First-principles data

zinc-blende indium(III) phosphide in F-43m; PBEsol; volume 25.3 Å3/atom; vs experiment: volume = 25.03 Å³/atom (diffraction)
Be2 Mg1 P2 in P-3m1; PBEsol+D3; volume 13.8 Å3/atom
hexagonal boron nitride, -1.6% strain applied along the [0001] axis; LDA; volume 8.5 Å3/atom; vs experiment: unstrained BN (P63/mmc): volume = 9.04 Å³/atom (diffraction)
Al3 In1 Sb4 in P-43m; SevenNet-l3i5 (machine-learned potential); volume 31.7 Å3/atom
Na3AsS4 in P-43m; r2SCAN; volume 40.0 Å3/atom
As3 In4 N1 in R3m, +2.4% isotropic strain within the (10-10) plane; LDA; volume 24.6 Å3/atom
As3 In5 P2 in R3m; r2SCAN; volume 27.4 Å3/atom
YScInN3 in P3m1; PBEsol; volume 12.6 Å3/atom
B1 tantalum monocarbide; PBE; volume 11.2 Å3/atom; vs experiment: volume = 11.04 Å³/atom (diffraction)
Hf1 N6 Nb4 Ta1 in Pm, -2.4% strain applied along the [010] axis; PBEsol (remark: doubtful: it relaxed to a cell whose proportions differ from the given one's by over 8%); volume 10.4 Å3/atom
α-germanium(IV) nitride; LDA; volume 12.2 Å3/atom
Pt1 Si2 Ti1 in Pmmm; r2SCAN; volume 14.1 Å3/atom
Co4 Ga1 Ge3 in R3, +2% isotropic strain within the (11-20) plane; CHGNet 0.3.0 (machine-learned potential); volume 12.6 Å3/atom
Ge1 O6 Si2 in C2, +2% strain applied along the [001] axis; PBE; volume 13.8 Å3/atom
Hf1 O8 Ti2 Zr1 in Pm, -0.75% strain applied along the [010] axis; PET-OMat-S (machine-learned potential); volume 18.9 Å3/atom
As2 Hf1 S6 Tl2 in P-3; optB88-vdW; volume 26.4 Å3/atom